DFT results

With GGA-PBE, we obtain for TiMo₂CrB₄ (Amm2) a cell length a of 6.081 Å, a lattice parameter b of 3.119 Å, a c of 8.332 Å, a mass per unit volume of 7.042 g/cm3, a mean nearest-neighbour (NN) spacing of 2.047 Å and a shortest bond length from Mo to its first coordination sphere of 2.284 Å.
Calculations on GaVC2 (P3m1) (-2.25% uniaxial strain along [0001]) with GGA-PBE yield an average strain perpendicular to the loading direction of 0.525 %.
With mBJ, we obtain for YAlO₃ (R-3c) (pressure: 4 GPa) a calculated E_g^dir of 6.173 eV.
Calculations on anatase-type ZrO2 (I41/amd) (+1% uniaxial strain along [001], other dimensions held) with GGA-PBEsol yield a lowest optical phonon frequency at Γ (imaginary shown as negative) of 127.6 cm-1, a direction-averaged optical dielectric constant of 4.476, a n_avg (long-wavelength limit, mean over directions) of 2.116 and a linear birefringence (e-ray index minus o-ray index) of -0.048. In experiments on unstrained ZrO2 (phase not stated), the electronic permittivity is 4.84, the refractive index is 2.1 (at 633 nm) and the size of the birefringence is 0.07.
Calculations on Na₂KTe₃ (P-62m) with GGA-PBE yield an E_f of -0.73 eV atom⁻¹.
Calculations on GeIn₂S₂Te₂ (I-4m2) with r²SCAN yield an average DOS within approximately ±0.2 eV of the Fermi level of 0.282 states/eV per atom.
Calculations on AlVC₂ (P3m1) (+1% biaxial strain parallel to (0001)) with PET-OMAD-S (machine-learned potential) yield a mean atomic volume of 10.6 Å³ per atom.
Calculations on ordered Ba₀.₅Ca₀.₅Pd₂As₂ (I4/mmm) with vdW-DF-C09 (remark: doubtful: it includes the strain energy of another functional's geometry) yield an E_f of -0.71 eV atom⁻¹.
Calculations on Sr₂CdTeO₆ (C2/m) with PBE0@PBE yield a calculated E_g^dir of 3.992 eV. In experiments on Sr2CdTeO6 (P21/c), the band gap is 3.8 eV (powder, diffuse reflectance).
Calculations on TiVO₄ (P2₁/c) with r²SCAN yield a max. atomic spin moment m_s of 0.985 μ_B.
Calculations on SnBi₂Te₄ (I-4m2) with PET-OMat-S (machine-learned potential) yield a mean atomic volume of 36.1 Å³ per atom.
Calculations on Zr₂C (R-3m) with GGA-PBEsol (remark: without LO-TO splitting) yield a highest-frequency Γ mode without LO–TO splitting of 575 cm-1.
With GGA-PBEsol, we obtain for GeSi₁₄C (P3m1) a cell length a of 3.749 Å, a c of 24.90 Å, a mass per unit volume of 2.617 g/cm3, a mean nearest-neighbour (NN) spacing of 2.268 Å, a shortest bond length from Si to its first coordination sphere of 1.927 Å and a distance from silicon to the furthest atom in its first coordination sphere of 2.395 Å.
Calculations on SnReSe₂Te₂ (Pm) (pressure: 4.5 GPa) with rev-vdW-DF2 yield a mean atomic volume of 23.4 Å³ per atom.
With GGA-PBEsol, we obtain for ordered Hf₀.₅Zr₁.₅MoN₃ (P-3m1) a mean atomic volume of 11.3 Å³ per atom.
Calculations on HfZrTiN3 (P3m1) (+2.4% biaxial strain in the (0001) plane) with r²SCAN yield a mean atomic volume of 11.4 Å³ per atom.